Calculated properties

Compound	Space group	System	expt.	Functional	Theoretical minimum direct band gap [eV]
PbZn5Se6	P3m1, no. 156	on the lattice of PbZn5S6	-	GGA-PBEsol	0.983
LiSb3O8	P2_1/c, no. 14	-	-	GGA-PBEsol	1.385
P2S7	P-1, no. 2	-	-	rev-vdW-DF2	1.738
C2Cl3N	P2_1/c, no. 14	at 1.5 GPa	-	rVV10	3.937
delafossite ScCuO2	R-3m	-	optical gap 3.88 eV (3-layer polytype, powder, UV-vis absorption spectra)	HSE06	3.713
Cd3HgTe4	R3m	-	Cd0.75Hg0.25Te (alloy, F-43m): optical gap 1.03 eV (film, electrodeposited, annealed at 300 C, optical absorption)	HSE06	0.937
ZnO (zinc oxide)	P3m1, no. 156	-	ZnO (wurtzite, P63mc): band gap 3.2 eV	r²SCAN+D3(BJ)	1.183
Mg4Mo3WN8	Imm2, no. 44	-3% biaxial strain in the (001) plane	-	HSE06	2.098
MgPb2ZnTe4	I-4	-	-	TASK	2.492
PbHfSe3	Pm-3m, no. 221	-	-	HSE06	0.925
Ti2N2S	Cmc2_1, no. 36	+2% uniaxial strain along [001], other dimensions held	-	evGW0@PBEsol	3.146
Pb7S5Se2	C2/m, no. 12	+3% biaxial strain in the (001) plane	-	MS-PBEl	0.622
K2ZrF6 (potassium fluorozirconate)	P-62m, no. 189	-	-	PBEsol+U	6.812
SrZnO2	R-3m	-2% biaxial strain in the (10-10) plane	SrZnO2 (Pnma): band gap 3.95 eV (nanostructure, optical absorption edge)	vdW-DF2	2.603
C6H14N2Te10	P-1, no. 2	-1.6% uniaxial strain along [100]	-	AK13	1.151
MgCd2Te3	Cc, no. 9	+0.5% uniaxial strain along [010]	-	MN12-SX	2.066